{"formula": "rutile TiO2", "sg": "P42/mnm", "case": "+1.5% biaxial strain in the (001) plane", "xc": "PET-MAD-S 1.6 (machine-learned potential)", "volume [Å³ per atom]": 10.6, "expt.": "unstrained TiO2 (P42/mnm): volume 10.40 Å³/atom (diffraction)"}
{"formula": "Ge4Ni4Pd3Si", "sg": "I4mm, tetragonal", "case": "biaxial ε∥ = -1%, (001) plane", "xc": "PBEsol", "DOS near EF (about ±0.4 eV) [states/eV per atom]": 0.413, "E(ε) − E(0) [meV atom⁻¹]": 2.196, "⟨σ∥⟩ (tension positive) [GPa]": -2.524}
{"formula": "AgNiSc2V2", "sg": "P4/mmm, tetragonal", "xc": "PBEsol", "lattice parameter a [Å]": 2.967, "c lattice constant [Å]": 10.85, "crystal density [g/cm³]": 6.232, "mean distance to the closest neighbouring atom [Å]": 2.696}
{"formula": "Al4AsP3", "sg": "Amm2, orthorhombic", "xc": "PET-OMAD-S+D3(BJ) (machine-learned potential)", "bulk elastic modulus [GPa]": 83}
{"formula": "Si11Sn", "sg": "C222, orthorhombic", "case": "biaxial ε∥ = -1.5%, (001) plane", "xc": "PET-MAD-S 1.6 (machine-learned potential)", "E(ε) − E(0) [meV atom⁻¹]": 3.762, "⟨σ∥⟩ (tension positive) [GPa]": -2.506}
{"formula": "GeS4Si", "sg": "I-4, tetragonal", "xc": "MACE-MPA-0+D3(BJ) (machine-learned potential)", "second-order elastic constant C44 [GPa]": 30.38, "isotropic Poisson ratio (VRH)": 0.234, "vL (polycrystal) [km s⁻¹]": 4.550, "aggregate shear-wave velocity VS [km s⁻¹]": 2.681, "θD from the mean sound velocity [K]": 314.4}
{"formula": "BiPd2SbY2", "sg": "R3m, rhombohedral", "xc": "vdW-DF-cx", "remark": "doubtful: it includes the strain energy of another functional's geometry", "formation energy [eV/atom]": -1.04}
{"formula": "Cd2Hf", "sg": "Fd-3m, cubic", "xc": "vdW-DF-C09", "isotropic Poisson ratio (VRH)": 0.291, "vL (polycrystal) [km s⁻¹]": 4.073, "aggregate shear-wave velocity VS [km s⁻¹]": 2.209, "θD from the mean sound velocity [K]": 269.4}
{"formula": "KSb2YZn2", "sg": "Pmm2, orthorhombic", "case": "at 3 GPa", "xc": "PBEsol", "remark": "doubtful", "DOS near EF (about ±0.2 eV) [states/eV per atom]": 0.409}
{"formula": "vanadium diselenide", "sg": "R3m, rhombohedral", "case": "lattice parameters set to NbSe2 values", "xc": "LDA", "DOS near EF (about ±0.2 eV) [states/eV per atom]": 0.684, "Fermi velocity averaged over the Fermi surface [10⁵ m/s]": 1.834, "near-EF spin polarization [%]": -38.17, "maximum local spin moment [μB]": 0.673}
{"formula": "Be3ZnO4", "sg": "I-42m", "case": "+0.5% biaxial strain in the (001) plane", "xc": "PBEsol", "calculated lowest direct band-gap energy E_dir [eV]": 4.334}
{"formula": "MoSeTe", "sg": "P63mc, hexagonal", "xc": "MACE-MPA-0+D3(BJ) (machine-learned potential)", "second-order elastic constant C44 [GPa]": 13.02, "isotropic Poisson ratio (VRH)": 0.270}
{"formula": "AlC4SiTi6", "sg": "P-6m2, hexagonal", "case": "under uniaxial strain of +1% in the [1-100] direction", "xc": "PET-OMat-S (machine-learned potential)", "E(ε) − E(0) [meV atom⁻¹]": 1.074, "uniaxial stress (+ tensile, − compressive) [GPa]": 2.802}
{"formula": "Ge2SbScSe5", "sg": "P3m1, trigonal", "case": "under uniaxial strain of -3% in the [1-100] direction", "xc": "HSE06", "calculated lowest direct band-gap energy E_dir [eV]": 0.945}
{"formula": "ClGaInSb", "sg": "P3m1, trigonal", "xc": "rev-vdW-DF2", "lattice parameter a [Å]": 3.710, "c lattice constant [Å]": 20.10, "crystal density [g/cm³]": 4.737, "mean distance to the closest neighbouring atom [Å]": 2.736}
{"formula": "GeSi", "sg": "P3m1, trigonal", "case": "+1.6% biaxial strain in (0001), no Poisson relaxation", "xc": "PBE", "lowest optical phonon frequency at Γ (imaginary shown as negative) [cm^-1]": 55.78}
{"formula": "Ge2Sc2Se5", "sg": "P-3m1, trigonal", "xc": "HSE06", "calculated lowest direct band-gap energy E_dir [eV]": 1.202}
{"formula": "Cd2Te3Zn", "sg": "P-3m1, trigonal", "case": "lattice parameters set to Pb2ZnTe3 values", "xc": "vdW-DF-cx", "DOS near EF (about ±0.2 eV) [states/eV per atom]": 0.487}
{"formula": "O9SnSr3Ti2", "sg": "P4/mmm, tetragonal", "xc": "PBE0", "calculated lowest direct band-gap energy E_dir [eV]": 4.351}
{"formula": "Fe4PdPt3", "sg": "Cmmm, orthorhombic", "case": "biaxial ε∥ = +1%, (010) plane", "xc": "PBE", "magnetic moment [Bohr magnetons per atom]": 1.65}
{"formula": "CaFeSi2O6", "sg": "C2/c", "case": "spins ferromagnetic", "xc": "PBEsol", "magnetic moment [Bohr magnetons per atom]": 0.40}
{"formula": "CoNiPt4Ru2", "sg": "R-3m, rhombohedral", "xc": "r2SCAN", "magnetic moment [Bohr magnetons per atom]": 0.64}
{"formula": "Ca2IN", "sg": "R-3m, rhombohedral", "xc": "PBE", "formation energy [eV/atom]": -1.22}
{"formula": "AlInO6Sc2", "sg": "P-6m2, hexagonal", "case": "at 16 GPa", "xc": "HSE06", "calculated lowest direct band-gap energy E_dir [eV]": 5.058}
{"formula": "Hf5Li", "sg": "P-62m, hexagonal", "xc": "LDA", "DOS near EF (about ±0.2 eV) [states/eV per atom]": 1.154}
{"formula": "MoN2W", "sg": "Pmm2, orthorhombic", "case": "under uniaxial strain of +0.75% in the [010] direction", "xc": "r2SCAN", "DOS near EF (about ±0.2 eV) [states/eV per atom]": 0.507, "Fermi velocity averaged over the Fermi surface [10⁵ m/s]": 5.476, "E(ε) − E(0) [meV atom⁻¹]": 1.081, "uniaxial stress (+ tensile, − compressive) [GPa]": 4.511}
{"formula": "Cu2GaAlO4", "sg": "C2/m", "xc": "SevenNet-l3i5 (machine-learned potential)", "formation energy [eV/atom]": -1.70}
{"formula": "Ir2PdPtSi4", "sg": "Pm, monoclinic", "xc": "PET-MAD-S 1.6 (machine-learned potential)", "remark": "without LO-TO splitting", "top zone-centre optical mode [cm^-1]": 415}
{"formula": "ZnSiO3", "sg": "Ibam", "case": "started as Ibam", "xc": "SevenNet-0 (machine-learned potential)", "bulk elastic modulus [GPa]": 121, "expt.": "ZnSiO3 (high-pressure P21/c clinopyroxene): bulk modulus 68 GPa (high-pressure phase, K0 referred to zero pressure)"}
{"formula": "GaInSeTe", "sg": "R3m, rhombohedral", "case": "biaxial ε∥ = -2.4%, (0001) plane", "xc": "PBE+D3(BJ)", "remark": "without LO-TO splitting", "top zone-centre optical mode [cm^-1]": 259}
{"formula": "TiSi2O6", "sg": "C222", "xc": "r2SCAN", "volume [Å³ per atom]": 15.6}
{"formula": "Al3As4In2Sb", "sg": "R3m, rhombohedral", "xc": "PET-OMat-S+D3(BJ) (machine-learned potential)", "θD from the mean sound velocity [K]": 283.4}